Simulation summary

HSE06 hybrid DFT predicts that the (001) facet of Ag₂SeO₄ (silver selenate) (space group Fddd) (6.3 Å film) has a surface energy of 0.27 J/m^2.
DFT-LDA predicts that a free-standing 2D crystal of TlI-type thallium bromide (1 layer) (remark: doubtful: it includes the strain energy of another functional's geometry) has an enthalpy of formation of -0.85 eV/atom.
DFT (PBEsol) gives NdScO4 (space group Cm) a highest spin moment of any atom of 2.811 Bohr magnetons and a mixing enthalpy with respect to C2/m ScO₂ and C2/m NdO₂ of 70.88 meV atom⁻¹.
MS-PBEl gives a (001) film of Sc3Zr2Co2 (about 15 Å thick (on the ordered crystal's own axes), with Lu for the outermost Sc) an average DOS within approximately ±0.2 eV of the Fermi level of 1.243 states/eV per atom.
DFT (PBEsol) predicts that W₂Ru₃Pt intermetallic (space group P1) has a volume per atom of 14.4 Å³ per atom.
As measured, LaSi (Pnma) has a volume of 25.16 Å³/atom (diffraction). r2SCAN meta-GGA gives FeB-type lanthanum monosilicide a volume per atom of 25.8 Å³ per atom.
r2SCAN meta-GGA gives the (100) facet of Sc₂Ru₃Al intermetallic (space group Cmmm) (6.5 Å film) a work function of 4.35 eV.
mBEEF predicts that Mg₂ScZn intermetallic (space group I4/mmm) has an average DOS within approximately ±0.4 eV of the Fermi level of 0.475 states/eV per atom.